## KPbIrH6 (space group F-43m)
DFT (r2SCAN) results
average electron effective mass: 0.54 mₑ

## Cd3ZnS3Te (space group Pm), (010) in-plane biaxial strain of +1%, no out-of-plane cell relaxation
hybrid DFT (HSE06) results
lowest Γ-point phonon frequency excluding acoustic modes (imaginary reported as negative): 46.14 cm⁻¹

## Mn2GaC MAX phase
PET-OMat-S (machine-learned potential) results
lowest Γ-point phonon frequency excluding acoustic modes (imaginary reported as negative): 85.07 cm⁻¹

## Zn4Cd2Te5Se (space group Cm)
DFT-PBEsol results
average electron effective mass: 0.08 mₑ

## SrZrSi2O7 (space group C2)
r2SCAN+D3(BJ) results
mean atomic volume: 12.8 Å^3/atom
measured: SrZrSi2O7 (P21/c): volume = 13.28 Å³/atom (295 K, diffraction)

## MgGa2Se4 (space group I-42m)
WC results
theoretical band gap: 1.08 eV
measured: MgGa2Se4 (defect chalcopyrite-like, tetragonal, I-4): band gap = 2.96 eV (powder, 300 K, UV-Vis-NIR diffuse reflectance)

## MoGeC2 (space group P3m1)
hybrid DFT (HSE06) results
theoretical band gap: 0.00 eV

## GaAl2BP4 (space group R3m), +1.2% (0001) biaxial strain
GFN1-xTB (tight binding) results
energy relative to the unstrained structure: 2.931 meV per atom
mean in-plane stress σ∥ (positive = tensile): 1.979 GPa

## NiCu3In2 (space group P-3m1)
hybrid DFT (HSE06) results
lowest Γ-point phonon frequency excluding acoustic modes (imaginary reported as negative): 72.27 cm⁻¹

## Rb3K3Te2SSe3 (space group R3)
DFT-PBEsol results
mean atomic volume: 37.5 Å^3/atom

## Rb2CrBr4 (space group I4/mmm)
DFT (r2SCAN) results
DOS within ~0.2 eV of EF: 0.116 states/eV per atom
spin polarization near EF: 100 %
maximum atom-resolved spin moment: 3.763 μB

## Fe5Co (space group Cmmm), keeping the Fe5Ir lattice
rev-vdW-DF2 results
DOS within ~0.2 eV of EF: 0.588 states/eV per atom
spin polarization near EF: -6.80 %
maximum atom-resolved spin moment: 2.590 μB